At the PBE level, rhenium molybdenum oxide (Re₂MoO₉) (I4/mmm) (I4/mmm ordered phase, 56% dissimilar pairs) shows a mass density of 6.253 g cm⁻³, a mean nearest-neighbour (NN) spacing of 1.874 angstrom, a lattice constant a of 5.351 angstrom and a c of 22.72 angstrom. At the PBE+D3(BJ) level, PtSnS₂Se₂ (P3m1) shows a mass density of 6.838 g cm⁻³, a mean nearest-neighbour (NN) spacing of 2.541 angstrom, a lattice constant a of 3.695 angstrom, a c of 11.00 angstrom and an average distance from the Pt site to its 6 nearest neighbors of 2.469 angstrom. According to PBEsol, elpasolite-type Cs₂AgInF₆ has a mass density of 5.466 g cm⁻³, a mean nearest-neighbour (NN) spacing of 2.342 angstrom, a lattice constant a of 9.013 angstrom and an average distance from the Ag site to its 6 nearest neighbors of 2.418 angstrom. According to PBEsol, SiO₂ (Ima2) (P = 8 GPa) has a mass density of 2.682 g cm⁻³, a mean nearest-neighbour (NN) spacing of 1.612 angstrom, a shortest center-to-vertex distance in the O coordination polyhedron of 1.606 angstrom, a maximum first-shell bond length around oxygen of 1.625 angstrom and a change in cell volume of -31.89 %. In experiments on SiO2 (amorphous, fused quartz fiber) at ambient pressure, the density is 2.2 g/cm³. At the r2SCAN level, silver indium cobalt oxide (Ag₃In₂CoO₆) (C2/m) shows a mass density of 7.327 g cm⁻³, a mean nearest-neighbour (NN) spacing of 2.014 angstrom, a lattice constant a of 5.445 angstrom, a cell length b of 9.450 angstrom, a c of 6.498 angstrom and a conventional unit cell angle β of 106.3 °. At the r2SCAN level, hafnium titanium molybdenum sulfide (HfTiMo₂S₈) (C2/m) shows a mass density of 4.795 g cm⁻³, a mean nearest-neighbour (NN) spacing of 2.435 angstrom, a lattice constant a of 11.95 angstrom, a cell length b of 6.676 angstrom, a c of 7.150 angstrom and a conventional unit cell angle β of 125.0 °. According to PBE+D3(BJ), tungsten rhenium sulfide (W₃ReS₈) (P6̄m2) has a mass density of 7.970 g cm⁻³, a mean nearest-neighbour (NN) spacing of 2.404 angstrom, a lattice constant a of 3.150 angstrom, a c of 24.10 angstrom and an average distance from the Re site to its 6 nearest neighbors of 2.395 angstrom. According to PBEsol, Pb5As (R32) has a mass density of 11.05 g cm⁻³, a mean nearest-neighbour (NN) spacing of 3.372 angstrom, a lattice constant a of 5.878 angstrom, a c of 16.74 angstrom and an average distance from the As site to its 12 nearest neighbors of 3.394 angstrom. At the PBEsol level, barium strontium titanium oxide (BaSrTi₂O₆) (Fm3̄m) shows a mass density of 5.646 g cm⁻³, a mean nearest-neighbour (NN) spacing of 2.134 angstrom, a lattice constant a of 7.885 angstrom and an average distance from the Ba site to its 8 nearest neighbors of 2.788 angstrom. At the r2SCAN+D3(BJ) level, ordered WS₁.₂₅Se₀.₇₅ (Cm) (Cm ordered phase, 40% dissimilar pairs) shows a mass density of 8.293 g cm⁻³, a mean nearest-neighbour (NN) spacing of 2.436 angstrom, a lattice constant a of 25.92 angstrom, a cell length b of 3.216 angstrom, a c of 5.569 angstrom and a conventional unit cell angle β of 102.4 °. At the PBEsol level, cubic CsCdCl₃ (Pm3̄m) (biaxially strained by +1% in the (001) plane) shows a mass density of 4.077 g cm⁻³, a mean nearest-neighbour (NN) spacing of 2.825 angstrom, a shortest center-to-vertex distance in the Cl coordination polyhedron of 2.588 angstrom, a maximum first-shell bond length around chlorine of 2.630 angstrom and a lattice strain Δd/d_0 of the (001) planes of -0.642 %. In experiments on unstrained CsCdCl3 (P63/mmc), the density is 3.96 g/cm³ (single crystal, measured density). At the PBEsol level, CaPbTi2O6 (I-42m) shows a mass density of 6.288 g cm⁻³, a mean nearest-neighbour (NN) spacing of 2.068 angstrom, a lattice constant a of 5.433 angstrom, a c of 7.855 angstrom and an average distance from the Pb site to its 12 nearest neighbors of 2.749 angstrom. At the PBEsol level, ordered Al₀.₅Ga₀.₅N (Cm) shows a mass density of 4.745 g cm⁻³, a mean nearest-neighbour (NN) spacing of 1.905 angstrom, a lattice constant a of 11.55 angstrom, a cell length b of 3.148 angstrom, a c of 7.457 angstrom and a conventional unit cell angle β of 105.0 °. At the PBE level, the Pd-In-Sn compound Pd₈In₃Sn (P6̄m2) shows a mass density of 10.59 g cm⁻³, a mean nearest-neighbour (NN) spacing of 2.707 angstrom, a lattice constant a of 4.573 angstrom, a c of 11.38 angstrom and an average distance from the Sn site to its 11 nearest neighbors of 2.863 angstrom. At the PBEsol level, InBPSb (Pmm2) shows a mass density of 5.456 g cm⁻³, a mean nearest-neighbour (NN) spacing of 2.197 angstrom, a lattice constant a of 3.214 angstrom, a cell length b of 3.972 angstrom, a c of 6.637 angstrom and an average distance from the B site to its 4 nearest neighbors of 2.146 angstrom. According to PBE, K2NiF4-type Sr₂MoO₄ has a mass density of 5.571 g cm⁻³, a mean nearest-neighbour (NN) spacing of 2.143 angstrom, a lattice constant a of 3.919 angstrom, a c of 13.01 angstrom and an average distance from the Mo site to its 6 nearest neighbors of 2.015 angstrom. Experiment gives Sr2MoO4 (I4/mmm) a = 3.917, c = 12.859 Å (K2NiF4 type, tetragonal, powder X-ray diffraction). At the PBE level, potassium sodium tungsten fluoride (K₂NaWF₆) (Fm3̄m) shows a mass density of 4.103 g cm⁻³, a mean nearest-neighbour (NN) spacing of 2.288 angstrom, a lattice constant a of 8.645 angstrom and an average distance from the W site to its 6 nearest neighbors of 2.073 angstrom. According to PBEsol, Rb₂Ag₂SiGeO₆ (C2) has a mass density of 4.920 g cm⁻³, a mean nearest-neighbour (NN) spacing of 1.939 angstrom, a lattice constant a of 6.162 angstrom, a cell length b of 12.36 angstrom, a c of 5.224 angstrom and a conventional unit cell angle β of 98.06 °. According to r2SCAN, perovskite KZnF₃ (Pm3̄m) (uniaxially strained by -2.25% along [001]) has a mass density of 4.077 g cm⁻³, a mean nearest-neighbour (NN) spacing of 2.175 angstrom, a shortest center-to-vertex distance in the Zn coordination polyhedron of 1.980 angstrom, a maximum first-shell bond length around zinc of 2.038 angstrom and a mean transverse strain ε_trans of 0.643 %. Measurements on unstrained KZnF3 (perovskite, Pm-3m) find a density of 4.02 g/cm³. At the PBE+D3(BJ) level, CuBr-IV (P4/nmm) shows a mass density of 5.673 g cm⁻³, a mean nearest-neighbour (NN) spacing of 2.507 angstrom, a lattice constant a of 3.808 angstrom, a c of 5.791 angstrom and an average distance from the Br site to its 4 nearest neighbors of 2.507 angstrom. In the lab, CuBr (γ, F-43m) shows a density of 5.132 g/cm³ (289 K, pycnometry). According to PBE, ZrSi6C4Ge3 (R3m) has a mass density of 4.181 g cm⁻³, a mean nearest-neighbour (NN) spacing of 2.077 angstrom, a lattice constant a of 3.093 angstrom, a c of 75.58 angstrom and an average distance from the Zr site to its 10 nearest neighbors of 2.991 angstrom. At the PBEsol level, ScNbSi2 (Amm2) shows a mass density of 4.950 g cm⁻³, a mean nearest-neighbour (NN) spacing of 2.642 angstrom, a lattice constant a of 7.696 angstrom, a cell length b of 3.686 angstrom, a c of 4.589 angstrom and an average distance from the Si site to its 12 nearest neighbors of 2.869 angstrom. According to PBEsol, HfZrSi2 (P21/c) has a mass density of 7.969 g cm⁻³, a mean nearest-neighbour (NN) spacing of 2.576 angstrom, a lattice constant a of 6.452 angstrom, a cell length b of 6.883 angstrom, a c of 6.452 angstrom and a conventional unit cell angle β of 108.6 °. According to PBE+D3(BJ), ordered SnS₀.₅Se₁.₅ (P3m1) has a mass density of 5.652 g cm⁻³, a mean nearest-neighbour (NN) spacing of 2.687 angstrom, a lattice constant a of 3.797 angstrom, a c of 23.83 angstrom and an average distance from the Sn site to its 6 nearest neighbors of 2.694 angstrom.